First-principles data

## RbSnI3 (Pm-3m)
HSE06 results
calculated energy band gap: 0.68 eV

## Al4O5 (Cmcm), at 10 GPa
HSE06@PBE results
calculated energy band gap: 1.55 eV

## tetragonal Tl$_{5}$CuSe$_{8}$ (No. 111)
LDA results
calculated energy band gap: 0.00 eV

## Li3ScGa2S6, sheet, on the lattice of Li3AlGa2S6
PBE results
calculated energy band gap: 2.75 eV

## Y$_{2}$OSe$_{2}$, two-dimensional structure
HSE06 results
calculated energy band gap: 0.83 eV

## trigonal InScYN$_{3}$ (No. 156), -3% biaxial strain in the (0001) plane
HSE06 results
calculated energy band gap: 1.96 eV

## rhombohedral CoFeCr$_{2}$O$_{6}$ (No. 146), +1% biaxial strain in the (11-20) plane
PBEsol results
calculated energy band gap: 0.00 eV

## trigonal ZnMgO$_{2}$ (No. 156)
PBE results
calculated energy band gap: 1.40 eV
experiment: ZnMgO2 (alloy, P63mc): band gap = 4.5 eV (film)

## CdZnS2 (P3m1)
HSE06@PBE results
calculated energy band gap: 2.27 eV

## LiZnPO4 (I-4), +2% uniaxial strain along [001]
GLLB-SC results
calculated energy band gap: 7.42 eV

## tetragonal MoGeSi (No. 107), +2% biaxial strain in the (001) plane, other dimensions held
PBEsol results
calculated energy band gap: 0.00 eV

## KSn2AsBr2 (P-6m2), +1.2% shear strain between [0001] and [11-20]
PBE results
calculated energy band gap: 0.00 eV

## trigonal In$_{4}$PAsSb$_{2}$ (No. 156), -2.25% biaxial strain in the (0001) plane
r²SCAN+rVV10 results
calculated energy band gap: 0.00 eV

## monoclinic HfSnSiO$_{6}$ (No. 3)
GLLB-SC results
calculated energy band gap: 6.60 eV

## Sn$_{2}$Hf$_{2}$S$_{3}$Se$_{5}$, two-dimensional structure
PBEsol results
calculated energy band gap: 0.79 eV

## rhombohedral BiCd$_{2}$Cl (No. 160)
HSE06 results
calculated energy band gap: 0.00 eV

## BiSbTe$_{3}$, two-dimensional structure
HSE06 results
calculated energy band gap: 1.18 eV

## B1 MgS, +2.25% biaxial strain in the (111) plane, other dimensions held
GW (G0W0 from PBE) results
calculated energy band gap: 4.01 eV

## SnCdSe2 (P4/mmm), +2.4% uniaxial strain along [001]
r2SCAN results
calculated energy band gap: 0.00 eV

## hexagonal NiPtGe (No. 194)
r²SCAN+rVV10 results
calculated energy band gap: 0.00 eV

## LuZrTaV (Pmm2)
RPBE results
calculated energy band gap: 0.00 eV

## orthorhombic Hf$_{2}$ZrO$_{6}$ (No. 21)
rSCAN results
calculated energy band gap: 5.00 eV

## perovskite MgKF$_{3}$ (No. 221), +3% biaxial strain in the (001) plane, other dimensions held
HSE06@PBE results
calculated energy band gap: 9.07 eV

## AsI$_{3}$, two-dimensional structure, +1% biaxial strain in its plane
PBE results
calculated energy band gap: 2.26 eV

## CsRbPtI6 (F-43m), -2.4% biaxial strain in the (111) plane, other dimensions held
PBEsol results
remark: doubtful: the gap is so narrow that the bands may be crossed or inverted
calculated energy band gap: 0.14 eV

## rhombohedral VAgSe$_{2}$ (No. 166)
PBEsol results
remark: not the ground state
calculated energy band gap: 0.00 eV

## Sn4Ge4Te9S3 (P1), -3% uniaxial strain along [100]
HSE06@PBE results
remark: doubtful: the k-points may have missed a band edge, or a crossing of bands
calculated energy band gap: 0.71 eV

## LiCl (F-43m)
B3LYP results
calculated energy band gap: 7.77 eV
experiment: LiCl (phase not stated): band gap = 9.4 eV (minimum gap)

## monoclinic GaInO$_{3}$ (No. 8), -1.5% biaxial strain in the (100) plane
PBE results
calculated energy band gap: 1.13 eV
experiment: unstrained GaInO3 (β-Ga2O3 type, C2/m): band gap = 3.3 eV (approximate)

## trigonal Al$_{3}$ScO$_{6}$ (No. 164), -1% biaxial strain in the (0001) plane
PBE results
calculated energy band gap: 4.13 eV

## NbSi2CGe2 (P3m1)
PBEsol results
calculated energy band gap: 0.00 eV

## orthorhombic SbNbO$_{4}$ (No. 65)
r2SCAN results
calculated energy band gap: 0.39 eV
experiment: SbNbO4 (Pna21): band gap = 3.1 eV (powder)